Calculated properties

TiWS3Te (P3m1) | PBEsol+SOC | density of states N(E) averaged over approximately EF ± 0.2 eV: 0.462 states/eV per atom | largest single-site spin moment (m_max): 0.000 Bohr magnetons
titanium platinum silicide TiPtSi (F-43m) | DFT (r2SCAN) | mass density: 8.898 g/cc | mean nearest-neighbor separation: 2.542 Å | a-axis length: 5.871 Å | average distance from the Si site to its 4 nearest neighbors: 2.542 Å
Tl2Li2STeSe2 (P1) | hybrid DFT (HSE06) | computed bandgap energy: 1.56 eV
Zr3InN (Pmmm) | SCAN | formation energy: -1.04 eV/atom
AgAl4 (R-3m), +2% uniaxial strain along [11-20] | PET-OMAD-S (machine-learned potential) | elastic strain energy: 1.596 meV/atom | axial stress under uniaxial loading (tensile positive): 1.524 GPa
HgTi2I2Br2 (C2/m) | BEEF-vdW (remark: doubtful: it relaxed to a cell whose proportions differ from the given one's by over 8%) | bulk modulus B0: 10 GPa
Hg7Se6Te (R3m) | DFT-PBEsol | V/N: 29.6 Å³/atom
HfTe (I41md), +2.25% shear strain between [110] and [001] | DFT (r2SCAN) | mean nearest-neighbor separation: 2.880 Å | minimum first-shell distance around Te: 2.880 Å | distance from tellurium to the furthest atom in its first coordination sphere: 2.902 Å
intermetallic Ti2Ta (Cmcm) | hybrid DFT (HSE06) (remark: doubtful: the k-mesh, or the interpolation on it, may be too coarse) | density of states N(E) averaged over approximately EF ± 0.2 eV: 0.861 states/eV per atom
InBP2 (Pmc21) | MS1 | harmonic mean of the directional hole effective masses: 0.319 m0
HfZrCrMo3 (R3m) | r²SCAN+rVV10 | V/N: 17.1 Å³/atom
HfCuAl5 (P4/mmm) | DFT-PBEsol | lowest q = 0 optical phonon frequency ν_opt (minus sign if imaginary): 124.1 cm^-1 | phonon resistivity ρph perpendicular to c at room temperature: 18.32 μΩ·cm | c-axis ρe-ph at room temperature: 20.86 μΩ·cm | λep: 0.569 | electron mean free path λ (300 K): 6.483 nm
rubidium scandium telluride RbScTe2 (R-3m) | hybrid DFT (HSE06) | computed bandgap energy: 1.65 eV
titanium niobium carbide TiNbC2 (R-3m) | DFT (r2SCAN) | density of states N(E) averaged over approximately EF ± 0.2 eV: 0.303 states/eV per atom | average band velocity magnitude at EF: 6.501 10⁵ m/s | orientationally averaged unscreened plasma frequency: 5.926 eV | ħω_p,ab: 5.888 eV | ωp ∥ c: 6.000 eV | orientation-averaged ρλ product: 9.781 10⁻¹⁶ Ω m²
orthorhombic lanthanum yttrium oxide, under biaxial strain of -2.4% in the (001) plane | DFT-PBEsol (remark: without LO-TO splitting) | top zone-centre optical mode: 625 cm^-1
Ag2MgHgF6 (R3), on the lattice of Na2MgHgF6 | hybrid DFT (HSE06) | computed bandgap energy: 3.07 eV
ZrSi (zirconium monosilicide) (F-43m) | WC | V/N: 27.2 Å³/atom [expt.: ZrSi (Cmcm): volume = 17.49 Å³/atom (diffraction)]
CsC (Immm) | BEEF-vdW | V/N: 37.2 Å³/atom
B5P2AsBiSb (P1) | DFT-PBEsol | longitudinal wave speed cL in a polycrystal: 6.867 km/s | aggregate shear-wave velocity VS: 4.364 km/s | Debye temperature (elastic): 585.7 K
Ga2In5As3Sb4 (R3m) | DFT-PBEsol (remark: without LO-TO splitting) | top zone-centre optical mode: 237 cm^-1
yttrium hafnium phosphide YHfP2 (R-3m) | DFT-PBEsol | Debye temperature (elastic): 404.4 K
Cu2HOCl (P4mm) | MS1 | CBM effective mass: 0.48 m0
K2TiRuF6 (Fm-3m) | DFT (r2SCAN) (remark: doubtful) | magnetization M: 0.20 Bohr magnetons per atom
Sn2Ge2SSe3 (R3m), -1.5% [11-20] uniaxial strain | DFT (r2SCAN) | V/N: 25.4 Å³/atom